Simulation summary

LaScO₃ (space group P3m1, #156), under an applied pressure of 12 GPa | DFT (PBEsol) | calculated minimum vertical band gap 3.969 eV [observed: LaScO3 (Pnma) at ambient pressure: band gap 6.0 eV (onset of optical conductivity)]
BaPbZr2O6 (space group Pmm2) | DFT (PBEsol) | a 4.155 Å | lattice constant b 5.887 Å | lattice constant c 5.937 Å | theoretical density 7.123 g cm⁻³ | average nearest-neighbor distance ⟨dNN⟩ 2.167 Å
ZrSnTe₄, free-standing 2D crystal, uniaxial Δa/a0 = +2.4%, with a the shortest lattice vector | PET-OMAD-S (machine-learned potential) | E_strained − E_unstrained 2.495 meV atom⁻¹ | uniaxial stress (tension positive) 0.680 N/m
Ir₆GeSi₂ (space group P6̄, #174) | PET-OMAD-S (machine-learned potential) (remark: without LO-TO splitting) | highest-frequency Γ mode without LO–TO splitting 414 1/cm